DFT results

PBEsol gives VMoSiGe3 (Cm) a bulk modulus B of 172 GPa. Experimentally, unstrained NbCr2 (Fd-3m) has a volume of 14.13 Å³/atom (diffraction). HISS predicts that C15 NbCr2 (Fd-3m) (+1.5% biaxial strain in the (001) plane) has a volume per atom of 12.9 Å³/atom. PET-OMat-S (machine-learned potential) predicts that MoB₃ (molybdenum triboride) (C2/m) has a lowest optical phonon frequency at Γ (imaginary shown as negative) of 195.2 cm^-1. mTASK predicts that the Ni-Cu compound NiCu (Pm3̄m) has a total magnetic moment per atom of 0.18 μB per atom. r2SCAN+D3(BJ) gives TaRbSI₄ (C2) a volume per atom of 37.4 Å³/atom. r2SCAN gives the Mg-Pd-Zn compound Mg₅PdZn (P4/mmm) a DOS within ~0.2 eV of E_F of 0.364 states/eV per atom. AM05 predicts that Zr₂CO (P4/mmm) has a computed band gap E_g of 0.00 eV. PBEsol gives VAu₃S₂Te₂ (Cmm2) (remark: without LO-TO splitting) an ω_max(Γ) of 384 cm^-1.